Q: What does RPBE give for Nb$_{2}$Se$_{5}$ (space group #139) (under 3 GPa)?
A: The density of states N(E) averaged over approximately E$_{F}$ ± 0.2 eV is 0.505 states/eV per atom.

Task: estimate the MS2 result for ScYO$_{3}$ (space group #156).
Answer: atomic volume 12.3 A^3/atom

Task: estimate the PBEsol result for MgHgZnS$_{3}$ (space group #156) (under biaxial strain of -2.4% in the (0001) plane).
Answer: lattice parameter along the a axis 3.875 angstrom, lattice parameter c 10.01 angstrom, theoretical density 4.929 g/cm3, average nearest-neighbor distance 2.384 angstrom, minimum first-shell distance around Mg 2.410 angstrom and maximum first-shell bond length around magnesium 2.427 angstrom

Task: estimate the PET-OMat-S+D3(BJ) (machine-learned potential) result for ordered AlAs$_{0.5}$Sb$_{0.5}$ (space group #156).
Answer: min. optical phonon freq. at Γ (imag. as negative) 52.67 cm-1

Q: What does PBEsol give for cinnabar HgTe (under 2 GPa) (remark: without LO-TO splitting)?
A: The top zone-centre optical mode is 167 cm-1.
As measured, HgTe (zinc blende, F-43m) has a highest zone-centre phonon of 116 cm⁻¹ (film, 1.5 K, resonant Raman scattering).

Q: What does PBE give for RbZn$_{2}$AsS (space group #119)?
A: The theoretical density is 3.866 g/cm3, the average nearest-neighbor distance is 2.515 angstrom, the lattice parameter along the a axis is 4.499 angstrom, the lattice parameter c is 13.72 angstrom and the mean distance d$_{avg}$ of the 3 nearest atoms from the Zn site is 2.444 angstrom.

Q: What does LDA give for ordered Sn$_{0.25}$Ge$_{0.25}$Si$_{0.5}$O$_{2}$ (space group #44) (under biaxial strain of +2.4% in the (100) plane)?
A: The theoretical energy band gap is 2.10 eV.

Q: What does PBE give for Pt$_{3}$Ni$_{4}$ (space group #8) (FM state)?
A: The magnetic moment is 0.56 μ_B/atom.